GLLB-SC run on Mg2TiGeO6 in R3, pressurized to 20 GPa (remark: doubtful) finished: hole effective mass (harmonic mean over directions) = 1.549 m0
PBEsol run on tungsten tantalum nitride (WTaN2) in P3m1 finished: density of states N(E) averaged over approximately EF ± 0.2 eV = 0.751 states/eV per atom, mean magnitude of the group velocity on the Fermi surface = 2.822 10⁵ m/s
MS2 run on Rh-Co compound RhCo in P-6m2 finished: density of states N(E) averaged over approximately EF ± 0.2 eV = 0.914 states/eV per atom, mean magnitude of the group velocity on the Fermi surface = 4.060 10⁵ m/s, spin polarisation in the vicinity of the Fermi level = -43.34 %, highest spin moment of any atom = 2.109 μ_B
HSE06@PBE run on cadmium sulfide (CdS) in P6_3/mmc, uniaxial [11-20] strain of +2%, laterally clamped finished: computed Eg = 1.5 eV; vs observed: unstrained CdS (P63mc): band gap = 2.45 eV (298 K)
PBEsol run on HfSn3O8 in C2/m, +2.4% biaxial strain in the (001) plane finished: hole effective mass (harmonic mean over directions) = 1.615 m0, E_strain = 10.97 meV per atom, average in-plane stress (tensile positive) = 6.051 GPa
PET-OMat-S (machine-learned potential) run on Rh-Sn compound Rh2Sn in Pnma, uniaxial strain ∥ [010]: +1% finished: E_strain = 0.711 meV per atom, uniaxial normal stress (compression negative) = 1.415 GPa
PBEsol run on Fe-Co-Ni compound Fe2CoNi in Cm, pressurized to 10 GPa finished: density of states N(E) averaged over approximately EF ± 0.2 eV = 0.960 states/eV per atom, mean magnitude of the group velocity on the Fermi surface = 2.534 10⁵ m/s, spin polarisation in the vicinity of the Fermi level = -45.64 %, highest spin moment of any atom = 2.502 μ_B
SCAN run on Au6SbAsO8 in P23 finished: cell volume per atom = 14 Å³/atom
LDA run on strontium magnesium nitride (SrMg2N2) in P4mm finished: mean electronic dielectric constant ε∞ = 5.682, static refractive index n(0) averaged over directions = 2.384
PET-MAD-S 1.6+D3(BJ) (machine-learned potential) run on HfZrGe2O8 in Pmm2, at 8 GPa finished: cell volume per atom = 10 Å³/atom
PBEsol run on sodium bismuth telluride (NaBiTe2) in P4/mmm (remark: doubtful) finished: density of states N(E) averaged over approximately EF ± 0.2 eV = 0.266 states/eV per atom
LDA run on GeBi2STe3, two-dimensional (2D) nanosheet, uniaxial ΔL/L0 = +3% along the in-plane direction orthogonal to a shortest lattice vector finished: average nearest-neighbour interatomic distance = 2.887 Å, z_max − z_min of the atomic positions = 10.38 Å, shortest Ge–neighbor distance in the first coordination shell = 2.779 Å, longest Ge bond length in the first coordination shell = 3.026 Å, transverse in-plane strain ε_trans = -0.680 %
PBEsol run on tin oxide (SnO2) in P6_222 finished: computed Eg (direct) = 2.022 eV; vs observed: SnO2 (tetragonal, P42/mnm): band gap = 3.6 eV
PBEsol run on Cu-Al compound CuAl3 in Cmmm finished: computed Eg = 0.0 eV
PBEsol run on half-Heusler HoPtBi finished: lattice parameter a = 6.656 Å, D_calc = 12.82 g/cm3, average nearest-neighbour interatomic distance = 2.882 Å; vs observed: a = 6.632 Å (powder X-ray diffraction)
LDA run on HfZrO4 in I-42m finished: cell volume per atom = 11 Å³/atom
PBE run on thallium magnesium zinc hydride (Tl2MgZnH6) in Fm-3m, (110) in-plane biaxial strain of +0.8% finished: E_strain = 0.502 meV per atom, average in-plane stress (tensile positive) = 0.758 GPa
PBE run on hafnium zirconium bismuth bromide (HfZrBi2Br2), two-dimensional (2D) nanosheet, +0.5% in-plane biaxial strain finished: density of states N(E) averaged over approximately EF ± 0.2 eV = 0.510 states/eV per atom, E_strain = 0.275 meV per atom, average in-plane stress (tensile positive) = 0.310 N/m
PBEsol run on HfSiO4 in P2 (remark: doubtful) finished: Hf-site bond distance averaged over the first neighbor shell = 2.006 Å
rSCAN run on cadmium zirconium hafnium oxide (Cd2ZrHfO6) in P4/mmm finished: computed Eg = 0.0 eV
PBEsol run on hcp Co, +2.4% biaxial strain parallel to (0001), zero out-of-plane strain (remark: doubtful) finished: mean magnitude of the group velocity on the Fermi surface = 3.355 10⁵ m/s, E_strain = 19.75 meV per atom
AM05 run on BiSe in Fm-3m finished: density of states N(E) averaged over approximately EF ± 0.2 eV = 0.717 states/eV per atom, mean magnitude of the group velocity on the Fermi surface = 9.930 10⁵ m/s
PBE run on orthorhombic Cu3AsS4, (001) in-plane biaxial strain of +0.5% finished: longest Cu bond length in the first coordination shell = 2.337 Å, strain component in the direction normal to (001) = -0.272 %
PET-OMat-S+D3(BJ) (machine-learned potential) run on GaAlPSb in Pmm2, -1% biaxial strain in the (010) plane (remark: without LO-TO splitting) finished: highest optical phonon frequency at Γ = 409 cm-1
PBE0@PBE run on ordered Ga0.5Al0.5Sb in R3m, +3.38% [1-100]/[11-20] shear strain finished: computed Eg (direct) = 1.361 eV
PBEsol+D3(BJ) run on Ga3SbAs2 in P3m1 finished: bulk modulus K = 65 GPa
PBE run on wurtzite AlN in P63mc finished: bulk modulus K = 193 GPa; vs observed: bulk modulus = 220 GPa (wurtzite)
r2SCAN run on ordered In0.75Al0.25N in Cm, (001) in-plane biaxial strain of +0.75% finished: electron band mass = 0.10 m0
revPBE run on strontium calcium titanium oxide (SrCaTi2O6) in Cmcm finished: cell volume per atom = 12 Å³/atom
MACE-MPA-0 (machine-learned potential) run on AgNiCu2 in R-3m finished: formation energy = 0.1 eV/atom
PBE+SOC run on AgTa2S4, sheet finished: WF = 5.6 eV
PBE+D3 run on ordered AlP0.5As0.5 in P-4m2, (001) in-plane biaxial strain of +2.4% finished: computed Eg = 1.4 eV